Computed values

| crystal | symmetry | case | experiment | method | remark | result |
|---|---|---|---|---|---|---|
| CaMg₅Cu₂ | Immm | - | - | DFT-PBEsol | - | density of states within about 0.2 eV of the Fermi level 0.475 states/eV per atom |
| Cu₂GeSe₃ | Cc | - | band gap 0.81 eV (300 K, optical absorption edge) | r2SCAN+D3(BJ)-ATM | doubtful: the gap is so narrow that the bands may be crossed or inverted | calculated band gap 0.07 eV |
| ordered Ge₀.₃₇₅Si₀.₆₂₅ | I4̄2m | germanium-site phosphorus (P_{Ge}) (site 1 of 2), 1 out of 12 | - | PET-MAD-S 1.6 (machine-learned potential) | - | substitution energy 0.13 eV |
| Pd5CuAs | P4/mmm | neutral Cu-on-Pd antisite (12-fold site), 28-atom cell, from the pure elements | - | r2SCAN-L | doubtful: it includes the strain energy of another functional's geometry | defect formation energy -0.05 eV |
| Ta2W2S7Te | P3m1 | neutral Te-on-S antisite (site 3 of 7), 36-atom cell | - | r2SCAN+D3(BJ) | - | mean outward shift of the defect site's first shell of neighbours 0.131 Å; largest shift of a host atom 0.154 Å |
| Rh₂MoWO₁₀ | Pmm2 | - | - | DFT-HSE06 | doubtful: it includes the strain energy of another functional's geometry | energy of formation -1.27 eV per atom |
| KLaHf2O6 | C2/m | - | - | DFT-r2SCAN | - | bulk modulus 92 GPa |
| WSb₂S(1 1 0) surface | C2/m | 9.4 Å slab | - | r2SCAN+SOC | - | calculated band gap 0.00 eV |